First-principles data

| compound | symmetry | case | functional | remark | result | experimental value |
|---|---|---|---|---|---|---|
| NiSi2 | Fm-3m | at 1.5 GPa | GGA-PBEsol | - | softest optical mode frequency at q = 0 (negative if unstable) 319.1 1/cm | - |
| rhombohedral ordered CdSn0.5Si0.25Ge0.25O3 | #148 | - | MACE-MPA-0 (machine-learned potential) | - | softest optical mode frequency at q = 0 (negative if unstable) 27.47 1/cm | - |
| orthorhombic platinum nickel silicide (PtNi5Si3) | #38 | biaxial ε∥ = +1.2%, (001) plane | GGA-PBEsol | - | density of electronic states g(E) within roughly 0.2 eV on either side of the Fermi level 0.268 states/eV per atom; strain energy 2.341 meV per atom; average in-plane stress (tensile positive) 2.803 GPa | - |
| cubic Be4ReGa intermetallic | #216 | - | GGA-PBEsol | - | cell parameter a 6.170 angstrom; ρ_calc 8.257 g/cm^3; mean nearest-neighbor separation 2.272 angstrom; min. Re–1NN distance 2.552 angstrom; longest center-to-vertex distance in the Re coordination polyhedron 2.672 angstrom | - |
| alpha-Ga2O3 | - | (0001) biaxial strain, ε∥ = +3%, ε⊥ = 0 | GGA-PBEsol | - | electron effective mass m* 0.19 mₑ | Ga2O3 (alpha (corundum, rhombohedral), R-3c): electron mass = 0.297 m_e (film, in the basal plane, infrared ellipsometry) |
| orthorhombic ordered MgS0.2Se0.6Te0.2 | #44 | - | GGA-PBE | - | mean atomic volume 27.5 Å^3/atom | - |
| orthorhombic barium cadmium arsenide (Ba2CdAs2) | #36 | - | GGA-PBEsol | - | mean atomic volume 31.4 Å^3/atom | volume = 32.18 Å³/atom (150 K, diffraction) |
| tetragonal ordered Mg0.25Hg0.75Se0.25Te0.75 | #123 | - | GGA-PBEsol | - | ρ_calc 8.722 g/cm^3; mean nearest-neighbor separation 2.945 angstrom; cell parameter a 5.930 angstrom; c-axis lattice parameter 5.889 angstrom; ⟨dNN⟩ (Mg site, 6-fold coordination) 2.958 angstrom | - |
| hexagonal MoS2Se2V | #187 | biaxial ε∥ = -1.5%, (0001) plane | PBE+D3(BJ) | - | cell parameter a 3.169 angstrom; c-axis lattice parameter 12.11 angstrom; ρ_calc 5.818 g/cm^3; mean nearest-neighbor separation 2.428 angstrom; min. Mo–1NN distance 2.506 angstrom; longest center-to-vertex distance in the Mo coordination polyhedron 2.506 angstrom | - |
| SeTeTi | - | 2D form | GGA-PBE | without LO-TO splitting | highest-frequency Γ mode without LO–TO splitting 298 1/cm | - |
| monoclinic ZrNbRe2 intermetallic | #12 | - | GGA-PBEsol | - | mean atomic volume 16.4 Å^3/atom | - |
| defect chalcopyrite Ga2HgS4 | - | +2% [001] uniaxial strain | HSE06@PBE | - | calculated minimum direct band gap 2.672 eV | unstrained Ga2HgS4 (thiogallate, I-4): smallest direct gap = 2.84 eV (300 K, optical) |
| monoclinic ordered InAs0.75Sb0.25 | #7 | - | GGA-PBEsol | - | energy per atom referenced to the I-42m atomic arrangement 1.043 meV per atom | - |
| orthorhombic indium aluminum nitride (In2AlN3) | #71 | - | PW91 | - | mean atomic volume 11.6 Å^3/atom | - |
| monoclinic ordered Ge0.25Si0.75 | #5 | biaxial ε∥ = -1.5%, (001) plane | GGA-PBE | - | mean atomic volume 22.0 Å^3/atom | - |
| monoclinic ordered MgGe0.5Si0.5N2 | #4 | (010) biaxial strain, ε∥ = +1%, ε⊥ = 0 | GGA-PBEsol | - | electron effective mass m* 0.30 mₑ | - |